Calculated properties

Ba2VSi2O7Br (P4bm); hybrid DFT (HSE06); calculated band gap: 3.55 eV
Li2GeO3 (Cmc21); r2SCANh; calculated band gap: 5.48 eV [measured: optical gap 6.0 eV]
PbBiO2Cl (P4/mmm); hybrid DFT (HSE06); calculated band gap: 1.99 eV [measured: PbBiO2Cl (alloy, I4/mmm): band gap 2.55 eV (optical absorption edge)]
NaCuTe (P4/nmm); DD-r2SCANH with spin-orbit coupling; calculated band gap: 1.81 eV
Rb2AgVSe4 (I-42m); hybrid DFT (HSE06); calculated band gap: 1.75 eV
CaRu2O6 (Pmn21); DFT (r2SCAN); calculated band gap: 0.33 eV
Na3Mg3As2P (P4/nmm); hybrid DFT (HSE06); calculated band gap: 1.92 eV
KBiClF6 (Cm); hybrid DFT (HSE06); calculated band gap: 2.73 eV
orthorhombic GeS (Pnma); r2SCAN+D4; calculated band gap: 1.32 eV [measured: band gap 1.65 eV]
Ra2RuBr6 (Fm-3m); r2SCAN+rVV10; calculated band gap: 1.53 eV
Be2(HPO3)(H2PO2)2 (Cm); DFT-PBE; calculated band gap: 4.60 eV
CaH(BH4) (R3); hybrid DFT (HSE06); calculated band gap: 4.38 eV
NbCo2Pt (I-4m2); r2SCAN+rVV10; calculated band gap: 0.00 eV
TlCdF3 (Pm-3m); HSEsol; calculated band gap: 5.32 eV
Ce3O5F2 (R-3m), no spin; DFT (r2SCAN); calculated band gap: 1.86 eV
Cs2SnTeS2 (C2/m); DD-RSH-CAM with spin-orbit coupling; calculated band gap: 3.78 eV
Cs3RbMo2O8 (P-3m1); hybrid DFT (HSE06); calculated band gap: 6.25 eV
HgPtS2 (C2/m); hybrid DFT (HSE06); calculated band gap: 1.74 eV
Cs2FeCl4 (Pnma); r2SCAN+rVV10; calculated band gap: 0.89 eV
LaCrOS2 (Pnma); r2SCAN+rVV10; calculated band gap: 1.46 eV
Na2TiO3 (Cc); hybrid DFT (HSE06); calculated band gap: 5.58 eV
Rb2K2NiH4 (I4/mmm); hybrid DFT (HSE06); calculated band gap: 0.65 eV
RbScSiO4 (R-3); DD-r2SCANH with spin-orbit coupling; calculated band gap: 7.07 eV
KAg2TaS4 (I-42m); hybrid DFT (HSE06); calculated band gap: 1.57 eV